We ran rev-vdW-DF2 on an ultrathin sheet of Br4 Co1 Ni1 (C2/m, #12) (2 layers) and found that its total magnetic moment per atom is 0.81 μB per atom.

We ran AM05 on neutral interstitial Te (Te_{i}) in K1 Li1 Te1 (P4/nmm, #129) (under +1.5% of biaxial strain in the (001) plane, 24-atom cell, from the pure elements) (remark: doubtful: it includes the strain energy of another functional's geometry) and found that its formation energy is 1.58 eV.

We ran PET-MAD-S 1.6 (machine-learned potential) on As2 In5 P1 Sb2(11-20) surface (R3m, #160) (4.5 Å film) and found that its surface formation energy is 0.44 J/m².

We ran PBE on Sb substituting for Ge (7-fold site) in Pt5NiGe3Si (Amm2) (1 in 9) and found that its density of electronic states g(E) within roughly 0.4 eV on either side of the Fermi level is 0.393 states/eV per atom.

We ran RPBE on As1 Ca1 Fe2 P1 (I4mm, #107) and found that its density of electronic states g(E) within roughly 0.4 eV on either side of the Fermi level is 0.543 states/eV per atom.

We ran PBEsol on a neutral S-site vacancy (VS) (next to 1 Mg and 3 Sc) in Mg1 S8 Sc4 Zn1 (F-43m, #216) (28-atom cell, from the pure elements) (remark: doubtful) and found that its formation energy is 4.01 eV.

We ran LDA on a (001)-oriented surface of naquite (FeSi) (8.8 Å film) and found that its total magnetic moment per atom is 0.25 μB per atom.

We ran PBEsol on B2 Co1 Fe1(010) surface (Pmc21, #26) (7.8 Å film) and found that its mean distance to the closest neighbouring atom is 1.911 Å, its slab thickness between the outermost nuclei is 6.730 Å and its minimum interatomic distance is 1.709 Å.

We ran SevenNet-l3i5 (machine-learned potential) on a neutral Al-site vacancy (VAl) (next to 11 Al and 1 Cu) in Al6 Cu1 (C2/m, #12) (28-atom cell, Cu-rich) and found that its formation energy is 0.33 eV.

When Cd6 Se1 Te5(10-10) surface (P31m, #157) (13.9 Å film) is calculated with SCAN, the ionization energy is 5.64 eV.

We ran PBEsol on Ga1 In1 S3(010) surface (Cm, #8) (3.8 Å film) and found that its ionization energy is 6.22 eV.

When a thin film exposing the (0001) face of Cu3 Sn1 (about 9 Å thick, with Au for the outermost Sn) is calculated with PW91 (remark: doubtful), the density of electronic states g(E) within roughly 0.2 eV on either side of the Fermi level is 0.269 states/eV per atom.

When PbTa2SiC2Ge2 (P2) is calculated with PET-MAD-S 1.6 (machine-learned potential), the incompressibility is 96 GPa.

When C2 Mg1 O6 Sr1 (Pmc21, #26) is calculated with HSE03, the calculated VBM–CBM gap is 6.01 eV.

When zircon-type ScPO4 (I41/amd) is calculated with LDA, the calculated VBM–CBM gap is 4.79 eV. Experimentally, ScPO4 (I41/amd) has an optical gap of 7.0 eV (single crystal, excitonic).

When Na substituting for Li in ferroelectric LiNbO3 (R3c) (1 in 8) is calculated with SevenNet-0 (machine-learned potential), the substitutional energy is 0.58 eV.

We ran HSE06 on a (110) film of HgSe (about 9 Å thick, with S for the outermost Se) and found that its ionization energy is 6.00 eV.

We ran PBEsol on SnSi2Ge3 (P3m1) and found that its cell length a is 4.065 Å and its c-axis length is 9.960 Å.

We ran PET-OMat-S (machine-learned potential) on C1 Hf4 N1 (Cmmm, #65) and found that its incompressibility is 179 GPa.

We ran optB88-vdW on a Mg dopant on an In site (MgIn) in Ge1 In2 O7 Si1 (Cm, #8) (25% Mg) and found that its net magnetic moment of the simulation cell (spin only) is 1 μB and its maximum site-projected spin moment is 0.195 μB.

When Al1 N1(10-10) surface (8.1 Å film) is calculated with PBE+D3(BJ), the electron affinity (EA) is 3.05 eV. In experiments on Al1 N1 (P63mc), the electron affinity is 1.9 eV.

We ran vdW-DF-C09 on hcp Ni (P63/mmc) and found that its density of electronic states g(E) within roughly 0.2 eV on either side of the Fermi level is 1.971 states/eV per atom, its electron spin polarization in an energy window around E_F is -82.78 % and its maximum site-projected spin moment is 0.615 μB. As measured, Ni (fcc, Fm-3m) has an ordered moment of 0.6 μB (for Ni, 0 K, neutron diffraction).

We ran revTPSS on Ni6AlSi (P4/mmm) (remark: doubtful) and found that its density of electronic states g(E) within roughly 0.4 eV on either side of the Fermi level is 0.706 states/eV per atom.

When marcasite CrSb2(001) surface (4.7 Å film) is calculated with PBEsol, the total magnetic moment per atom is 1.13 μB per atom.

We ran LDA on a Sn dopant on an Al site (SnAl) (4-fold site) in Al3 C3 In1 (P-6m2, #187) (16.7% Sn) and found that its density of electronic states g(E) within roughly 0.4 eV on either side of the Fermi level is 0.206 states/eV per atom.

When a vanadium dopant on a Nb site in Nb1 S4 W1 (P-6m2, #187) (1 in 4) is calculated with vdW-DF-cx, the density of electronic states g(E) within roughly 0.4 eV on either side of the Fermi level is 0.373 states/eV per atom and the maximum site-projected spin moment is 0.001 μB.

When a neutral Se-site vacancy (VSe) (site 4 of 4) in Hf3 Se8 Zr1 (P2/m, #10) (24-atom cell) is calculated with LDA (remark: doubtful: the moment doesn't fit the electron count, so bands are partly filled on this k-mesh), the net magnetic moment of the simulation cell (spin only) is 1.262 μB and the maximum site-projected spin moment is 0.153 μB.

When wurtzite AlAs(10-10) surface (P63mc, #186) (10.5 Å film) is calculated with HSE03, the calculated VBM–CBM gap is 2.09 eV. In experiments on bulk AlAs (zincblende, F-43m), the band gap is 2.13 eV (300 K).

When a sheet of In2GaS3 is calculated with PBE, the formation energy from the elements is -0.57 eV atom⁻¹.

When a sheet of W3S4Se2 (Cm) (2 layers) is calculated with PBE+D3(BJ), the mean distance to the closest neighbouring atom is 2.436 Å, the height difference Δz between the highest and lowest atoms is 9.548 Å and the average interlayer distance d is 6.227 Å.

When Zn substituting for Hg in defect chalcopyrite HgGa2S4 (I-4) (1 in 5) is calculated with r2SCAN, the substitutional energy is -1.42 eV.

When a Hg dopant on a Cu site (HgCu) (site 1 of 2) in famatinite-type Cu3AsSe4 (1 in 12) is calculated with LAK, the density of electronic states g(E) within roughly 0.4 eV on either side of the Fermi level is 0.322 states/eV per atom.